## LuTlAsCl, sheet
PBE+D3(BJ) results
remark: doubtful
electron affinity: 3.15 eV

## RhF3 in R-3c
HSE06@PBE results
calculated band-gap energy: 2.62 eV

## ordered Hf0.75Zr0.25O2 in P-4m2, (100)-plane biaxial strain: +0.8%
AM05 results
calculated band-gap energy: 4.24 eV

## Zr2VCN2 in P3m1
PBE results
mean atomic volume: 11.2 Å3/atom

## Sr2CaZr3O9 in P4/mmm, at a pressure of 4.5 GPa
r2SCAN results
remark: doubtful
harmonic mean of the directional hole effective masses: 1.273 m_e

## CsCl-type cesium auride in Pm-3m, uniaxially strained by +2% along [110], zero transverse strain
PBE results
remark: without LO-TO splitting
highest Γ-point phonon frequency: 47 cm-1

## Zr2PtSe6, sheet
HSE06 results
calculated Eg (direct): 1.552 eV

## Ti5HfCN5 in Cm, +1% uniaxial strain along [100], other dimensions held
GFN1-xTB (tight binding) results
strain energy per atom: 1.365 meV atom⁻¹
σ (uniaxial, tension positive): 3.488 GPa

## Li2FeTe2 in P-4m2, FM
r2SCAN results
DOS within ~0.4 eV of EF: 0.334 states/eV per atom
near-EF spin polarization: -91.24 %
maximum local spin moment: 3.475 μB

## ordered Cd0.5Zn0.5S in P-4m2
LDA results
minimum optical phonon frequency ω_min at the Γ point (imaginary modes negative): 68.94 cm-1

## HoCr2SiC in Cmcm
PBE results
E_f: -0.41 eV atom⁻¹

## ordered TiSi0.25Ge0.75 in Pmm2
PBE results
mean atomic volume: 18.0 Å3/atom

## ordered InP0.4As0.6 in Imm2
PBE results
remark: doubtful
Debye temperature ΘD from the average sound velocity: 253.2 K

## nitratine (sodium nitrate)
r2SCAN results
calculated Eg (direct): 3.851 eV

## TiTaNbCo9 in P4mm, +1% biaxial strain in the (001) plane
PET-OMat-S (machine-learned potential) results
mean atomic volume: 11.9 Å3/atom

## wurtzite zinc(II) selenide, (0001)-plane biaxial strain: +3%
PBEsol results
strain energy per atom: 15.10 meV atom⁻¹
average in-plane stress (tensile positive): 3.558 GPa

## ordered In0.6Al0.4As0.4Sb0.6 in R3m
PBE results
calculated band-gap energy: 0.00 eV

## BaPbSn2O6 in I-42m, (001)-plane biaxial strain: +3%
PBE results
remark: doubtful
harmonic mean of the directional hole effective masses: 1.554 m_e

## Ni3SO6 in R3, on the lattice of Ni3SeO6
PBEsol results
maximum local spin moment: 1.574 μB

## hexagonal lanthana, (0001)-plane biaxial strain: +3%
HSE06 results
calculated Eg (direct): 5.401 eV
experimental value: La2O3 (C-form, Ia-3): optical gap = 5.6 eV (film, onset of strong absorption, UV absorption edge)

## ordered Ge0.625Si0.375 in P3m1, +1.2% axial strain in the [1-100] direction
PBE0 results
calculated Eg (direct): 1.375 eV

## B2 MgSc in Pm-3m
PBE results
calculated band-gap energy: 0.00 eV

## TaMnCoAl in F-43m
PBE results
bulk modulus B: 211 GPa

## MnCd3O4 in P4/mmm
PBE+U results
DOS within ~0.4 eV of EF: 0.033 states/eV per atom
maximum local spin moment: 4.548 μB

## CaPbTi2O6 in Imm2
PBE results
E_f: -2.71 eV atom⁻¹

## ordered GaAs0.8Sb0.2 in Cm
PBEsol results
shortest Sb–neighbor distance in the first coordination shell: 2.589 angstrom
longest center-to-vertex distance in the Sb coordination polyhedron: 2.624 angstrom

## Chevrel-phase NaMo6Se8, (0001)-plane biaxial strain: -1.2%
GFN1-xTB (tight binding) results
mean atomic volume: 19.9 Å3/atom
experimental value: unstrained NaMo6Se8 (R-3): volume = 20.66 Å³/atom (300 K, diffraction)

## naquite (iron monosilicide), (111)-plane biaxial strain: -1%
SevenNet-l3i5 (machine-learned potential) results
strain energy per atom: 2.282 meV atom⁻¹
average in-plane stress (tensile positive): -3.363 GPa

## TiWGe in P-62m, (11-20)-plane biaxial strain: +1%
revPBE results
calculated band-gap energy: 0.00 eV

## TaWCo6 in P-6m2, +2.4% axial strain in the [11-20] direction
PBEsol results
DOS within ~0.2 eV of EF: 0.965 states/eV per atom
strain energy per atom: 7.376 meV atom⁻¹
σ (uniaxial, tension positive): 8.467 GPa

## HfSnSi2O8 in Immm
MACE-MPA-0 (machine-learned potential) results
G_Hill: 128.1 GPa
Young's modulus (Voigt–Reuss–Hill average): 323.1 GPa

## WMoS4 in P-6m2
r²SCAN+D3(BJ) results
a-axis length: 3.168 angstrom
c-axis length: 12.38 angstrom
crystal density: 6.298 g cm⁻³
⟨dNN⟩: 2.402 angstrom